First-principles data

1. Ge2STe in Pmc21, #26, Al_Ge defect (next to 1 S), sublattice concentration 1/16: r2SCAN (remark: doubtful: it includes the strain energy of another functional's geometry) energy of substitution -0.28 eV
2. CaCoGa4 in Cmcm, #63: PBEsol density of states within about 0.4 eV of the Fermi energy 0.508 states/eV per atom, Voigt–Reuss–Hill shear modulus 44.41 GPa, aggregate Young's modulus Y (VRH) 111.9 GPa, isotropic Poisson ratio (VRH) 0.260
3. K2HgGeSe4 in I-42m, #121, (100) surface plane, film thickness 7.9 Å: HISS theoretical min. direct gap 3.424 eV
4. AgS2 in Fmmm, Hg substituting for Ag, 1 in 10: r2SCAN+D3(BJ) density of states within about 0.4 eV of the Fermi energy 0.179 states/eV per atom
5. olivine-type CoPO4: LAK (remark: not the ground state) highest spin magnetic moment among all atomic sites 3.150 μ_B; vs lab value: ordered moment 3.1 μB (for Co, neutron powder diffraction)
6. ZrTi4Ir in C2/m, #12: PBEsol compression modulus 138 GPa
7. Sc3Ni8In in P3m1: r2SCAN+rVV10 formation energy -0.44 eV atom⁻¹
8. YInO3 in P63cm, #185, Pb_In defect, sublattice concentration 1/6: r2SCAN net magnetic moment of the simulation cell (spin only) 0.998 μ_B, highest spin magnetic moment among all atomic sites 0.204 μ_B